[hybrid DFT (HSE06)] Ba3CaBiI5 (Cmmm): theoretical band gap = 1.4 eV
[r²SCAN0] orthorhombic sodium tetrafluoroborate: theoretical band gap = 11.9 eV
[hybrid DFT (HSE06)] Bi2Ge7Te10 (R3m): theoretical band gap = 0.2 eV
[an optimally tuned hybrid] Mg₂H(BH₄)₃ (R32): theoretical band gap = 9.8 eV
[hybrid DFT (HSE06)] AgPb₂SbTe₄ (P4/mmm): theoretical band gap = 0.0 eV
[hybrid DFT (HSE06)] yttrium scandate (YScO₃) (Pnma): theoretical band gap = 6.4 eV [experiment: YScO3 (amorphous): band gap 6.0 eV (film)]
[hybrid DFT (HSE06)] BaNiP₂ (Pmma): theoretical band gap = 1.0 eV
[hybrid DFT (HSE06)] cesium orthoborate (Cs₃BO₃) (P6₃/m): theoretical band gap = 3.1 eV
[an optimally tuned hybrid with PBEsol's permittivity] HoAgSe₂ (P3m1), permittivity: PBEsol (remark: 4f levels left out): theoretical band gap = 3.0 eV
[r²SCAN+rVV10] RhTi₃Te₅ (R3m): theoretical band gap = 0.0 eV
[hybrid DFT (HSE06)] Cu₄Mn₇O₁₆ (C2/m): theoretical band gap = 1.1 eV
[DFT (r2SCAN)] CsCo₂S₂ (I4/mmm): theoretical band gap = 0.0 eV
[r²SCAN+U] Mg₂TiTcO₆ (R3): theoretical band gap = 1.9 eV
[HSE06+D3] Ag₂CdSeI₂ (Cmc2₁): theoretical band gap = 2.1 eV
[DFT (r2SCAN)] NiCo₂SbO₆ (R3): theoretical band gap = 1.4 eV
[hybrid DFT (HSE06)] Ba₅Zn₂Th₂O₁₁ (I4/mmm): theoretical band gap = 3.3 eV
[hybrid DFT (HSE06)] TiVO₄ (Pnc2): theoretical band gap = 1.7 eV
[DFT-PBE] LiB₂H₆ (P2): theoretical band gap = 5.1 eV
[HSEsol] AgBr₂ (C2/c): theoretical band gap = 0.6 eV
[r²SCANh] Sb₆O₁₃ (Imm2): theoretical band gap = 3.3 eV
[an optimally tuned hybrid with spin-orbit coupling] CaSbO₂Cl (P2₁/m): theoretical band gap = 5.6 eV
[hybrid DFT (HSE06)] Zn₂(BO₃)(OH) (P2₁): theoretical band gap = 5.0 eV [experiment: band gap 5.33 eV (powder, 295 K, diffuse reflectance)]
[hybrid DFT (HSE06)] PdGeTeO₆ (P312): theoretical band gap = 3.4 eV
[hybrid DFT (HSE06)] Na6Pt3H10 (Fmmm): theoretical band gap = 2.6 eV
[r²SCAN+U] Ag₃MnF₆ (C2/m): theoretical band gap = 1.4 eV
[r²SCAN+rVV10] CmBr3 (Cmcm): theoretical band gap = 2.9 eV
[hybrid DFT (HSE06)] ordered Na₀.₅Li₀.₅MgBi (P3̄m1): theoretical band gap = 0.7 eV
[hybrid DFT (HSE06)] Mg₂CdSb₂ (P3m1): theoretical band gap = 0.1 eV
[GW (G₀W₀@r²SCAN)] SrZr₂SnS₆ (P2₁/m), start: r²SCAN: theoretical band gap = 1.9 eV
[DFT (r2SCAN)] Y₂InAs (I4₁/amd): theoretical band gap = 0.0 eV
[hybrid DFT (HSE06)] Na₃ScI₂Br₄ (C2/c): theoretical band gap = 4.0 eV
[r²SCAN+rVV10] AlSbTeSe₂ (Pnma): theoretical band gap = 1.2 eV